{"compound": "BiSrSbO6", "space_group": "P312", "method": "DFT-r2SCAN", "remark": "without LO-TO splitting", "top zone-centre optical mode [cm^-1]": 643}
{"compound": "W3Sb7", "space_group": "Im-3m", "method": "SevenNet-0 (machine-learned potential)", "remark": "without LO-TO splitting", "top zone-centre optical mode [cm^-1]": 170}
{"compound": "Co2Sc3Ge3", "space_group": "Cmcm", "system": "(001)-plane biaxial strain: +2%", "method": "DFT-r2SCAN", "mean atomic volume [A^3/atom]": 16.7, "experiment": "unstrained Co2Sc3Ge3 (Cmcm): volume 16.76 Å³/atom (diffraction)"}
{"compound": "rock-salt tantalum carbide", "method": "DFT-PBEsol", "E_form [eV per atom]": -0.67, "experiment": "formation enthalpy -144.1 kJ/mol (compiled thermochemical value)"}
{"compound": "15R-zinc sulfide", "method": "DFT-PBEsol", "remark": "doubtful: it includes the strain energy of another functional's geometry", "E_form [eV per atom]": -0.81, "experiment": "ZnS (phase not stated): formation enthalpy -206 kJ/mol (298 K)"}
{"compound": "ordered W0.375Mo0.625", "space_group": "Cmm2", "system": "+1.2% uniaxial strain parallel to [100]", "method": "PET-OMat-S (machine-learned potential)", "E_strain [meV/atom]": 2.595, "longitudinal stress in uniaxial tension (+) or compression (−) [GPa]": 4.325}
{"compound": "HfZrTi2Ge4Si4", "space_group": "C222", "system": "+0.75% uniaxial strain along [010]", "method": "DFT-r2SCAN", "DOS within ~0.4 eV of E_F [states/eV per atom]": 0.336, "E_strain [meV/atom]": 0.763, "longitudinal stress in uniaxial tension (+) or compression (−) [GPa]": 2.425}
{"compound": "MgSiN2 (magnesium silicon nitride)", "space_group": "R-3m", "method": "DFT (LDA)", "theoretical energy gap [eV]": 4.38, "experiment": "MgSiN2 (wurtzite-type superstructure, orthorhombic, Pna21): band gap 5.6 eV (powder, X-ray absorption and emission spectroscopy)"}
{"compound": "AlInNSb", "space_group": "Cm", "method": "DFT-PBEsol", "mean atomic volume [A^3/atom]": 19.5}
{"compound": "ordered SnS1.5Se0.5", "system": "ultrathin sheet", "method": "HSE06@PBE", "theoretical energy gap [eV]": 1.81}
{"compound": "cubic Laves phase Mo2Zr", "system": "(001)-plane biaxial strain: +1.6%", "method": "vdW-DF-cx", "mean atomic volume [A^3/atom]": 18.1, "experiment": "unstrained Mo2Zr (Fd-3m): volume 18.36 Å³/atom (diffraction)"}
{"compound": "CoTiSi", "space_group": "Pnma", "method": "DFT-PBEsol", "DOS within ~0.4 eV of E_F [states/eV per atom]": 0.737}